Simulation summary

Formula  Space group  Case  Method  Remark  Result  observed
cubic perovskite SrNbO3  Pm-3m, No. 221  under biaxial strain of -0.75% in the (001) plane  r2SCAN  -  density of states within about 0.2 eV of the Fermi level 0.244 states/eV per atom  -
cubic PbZrO3  Pm-3m, No. 221  -  revTPSS  -  volume 14.5 Å³/atom  PbZrO3 (Pbam): volume 14.27 Å³/atom (100 K, diffraction)
D022 TiAl3  -  P = 3 GPa  PBEsol  -  lattice constant a 3.784 Å; lattice constant c 8.480 Å; density 3.523 g/cm³; mean distance to the nearest neighbour 2.676 Å; shortest distance from Ti to its first shell of neighbours 2.676 Å; longest distance from Ti to its first shell of neighbours 2.842 Å  TiAl3 (I4/mmm) at ambient pressure: density 3.4 g/cm³; TiAl3 (TiAl3 type (DO22), I4/mmm) at ambient pressure: a = 3.85, c = 8.6 Å
β-Sn3N4  -  -1% [0001] uniaxial strain  PBE  -  calculated smallest direct gap 0.193 eV  unstrained Sn3N4 (γ, spinel, Fd-3m): band gap 1.55 eV
Cu2ZnSiO4  P-3m1  -  MACE-MPA-0 (machine-learned potential)  -  bulk modulus 134 GPa  -
ordered Ge0.25Si0.75  R3m, No. 160  under biaxial strain of -1% in the (0001) plane  r2SCAN  -  volume 20.4 Å³/atom  -
ordered NiSi0.25Ge0.75  Pm, No. 6  under biaxial strain of +2% in the (001) plane  PBE  -  lattice constant a 5.465 Å; lattice constant b 3.506 Å; lattice constant c 5.688 Å; density 7.325 g/cm³; mean distance to the nearest neighbour 2.353 Å; shortest distance from Ge to its first shell of neighbours 2.360 Å  -
RhNiCu  I4mm, No. 107  -  PBE  -  energy of formation 0.07 eV/atom  -
SrPbO2  R-3m, No. 166  P = 4 GPa  HSE06@PBE  -  calculated band gap 2.62 eV  -
Zr2N2O  I4/mmm, No. 139  P = 3 GPa  PET-MAD-S 1.6 (machine-learned potential)  without LO-TO splitting  top optical phonon 760 cm-1  -
Ge2SiN4  R3m, No. 160  -  r2SCAN  -  calculated band gap 2.34 eV  -
RbZn4As3  P4/mmm  -  rev-vdW-DF2  -  volume 22.9 Å³/atom  volume 22.52 Å³/atom (200 K, diffraction)